Simulation summary

[LAK] Zr4N3 [#160], ε_biax = -1.6% in the (0001) plane: theoretical band gap = 0.0 eV
[PBE0] Sn2BaTe3 [#164], -1.2% uniaxial deformation along [0001]: theoretical band gap = 1.4 eV
[PBEsol] PdNi5Si3 [#38]: theoretical band gap = 0.0 eV
[PBEsol+DMFT] PdCo2GeSi2 [#123]: theoretical band gap = 0.0 eV
[LDA (VWN)] Cu3V [#221], fixed VIr3 cell: theoretical band gap = 0.0 eV
[PBEsol] TiZr4N5 [#166]: theoretical band gap = 0.0 eV
[HSE06] Ru4W [#87], fixed WAl4 cell: theoretical band gap = 0.0 eV
[r2SCAN] ZrTiCN [#160]: theoretical band gap = 0.0 eV
[optB88-vdW] Zr2MnIr2CuAl2 [Fmm2], +2.25% biaxial strain in the (100) plane: theoretical band gap = 0.0 eV
[SCAN0] Nb2Mg3O8 [#12]: theoretical band gap = 7.2 eV
[HSE06] Bi4CsTe6 [#12], ε_biax = -1% in the (100) plane: theoretical band gap = 0.8 eV [experimental value: unstrained Bi4CsTe6 (C2/m): band gap 0.1 eV (approximate value)]
[HSE06] Sc4AsTeSeS [#74], Imma-type order, 50% pairs of dissimilar atoms: theoretical band gap = 0.0 eV
[HSE06] LiAg9 [#47], fixed Ag9Cu cell: theoretical band gap = 0.0 eV
[LDA] BaSrRhH5 [Imm2], +2.4% uniaxial strain along [100]: theoretical band gap = 0.5 eV
[HSE03] In2S2Se [#166], fixed Sb2S2Se cell: theoretical band gap = 1.2 eV
[LDA] Hf2WSSe5 [#8], fixed VHf2SSe5 cell: theoretical band gap = 0.0 eV
[LDA] FeLaCN [#129], external pressure of 10 GPa: theoretical band gap = 0.0 eV
[vdW-DF-C09] Bi2LaO4Cl [#123], ε_biax = +0.5% in the (001) plane: theoretical band gap = 1.0 eV [experimental value: unstrained Bi2LaO4Cl (P21/c): band gap 2.79 eV (powder, optical absorption edge)]
[HISS] PdW [#129]: theoretical band gap = 0.0 eV
[vdW-DF-cx] AgV5C2 [#71]: theoretical band gap = 0.0 eV
[HSE06] Ga6AsSb5 [#146]: theoretical band gap = 0.5 eV
[HSE06+D3(BJ)] VTa2TiS8 [#10]: theoretical band gap = 0.0 eV
[HSEsol] Hg8SeTe7 [#25]: theoretical band gap = 0.0 eV
[HSE06] GaRhZr [#194]: theoretical band gap = 0.0 eV